Computed values

crystal; space group; case; theory; remark; result; measured
BN; F-43m; -; GLLB-SC; -; calculated lowest direct bandgap 11.28 eV; BN (hexagonal layered, P63/mmc): smallest direct gap 6.36 eV (film, 300 K, photocurrent excitation spectroscopy)
NiGe; R-3m; (11-20) surface, 9.8 Å film; PBEsol; -; electronic density of states near the Fermi level (within about 0.2 eV) 0.584 states/eV per atom; -
Rh₃Al; P6₃/mmc, #194; -; LDA; doubtful: it includes the strain energy of another functional's geometry; formation energy -0.45 eV atom⁻¹; -
RuPt₄; Immm, #71; (001)-oriented surface, 6.9 Å film; PBE; -; vacuum work function 4.77 eV; -